* α-AgGaO2 (R-3m): revPBE+D3 incompressibility 144 GPa; vs experiment: bulk modulus = 172 GPa (delafossite, powder, high-pressure X-ray diffraction)
* ulexite (NaCaB$_5$O$_6$(OH)$_6$·5H$_2$O): vdW-DF2 incompressibility 36 GPa
* titanium tin carbide MAX phase: SCAN incompressibility 150 GPa; vs experiment: bulk modulus = 152 GPa (MAX phase)
* rhombohedral elemental antimony (R-3m, rhombohedral): r2SCAN+D4, Reuss's bound, as under hydrostatic pressure incompressibility 34 GPa; vs experiment: bulk modulus = 38.3 GPa (298 K, isothermal)